{"formula": "bismuth triselenide", "sg": "P2₁/m, #11", "case": "under biaxial strain of -3% in the (100) plane", "xc": "DFT-r2SCAN", "volume per atom [Å³/atom]": 31.0, "expt.": "unstrained Bi2Se3 (R-3m): volume 28.38 Å³/atom (diffraction)"}
{"formula": "Sc2PbZrO6", "sg": "R3", "xc": "DFT-PBEsol", "electron band mass [m₀]": 1.27}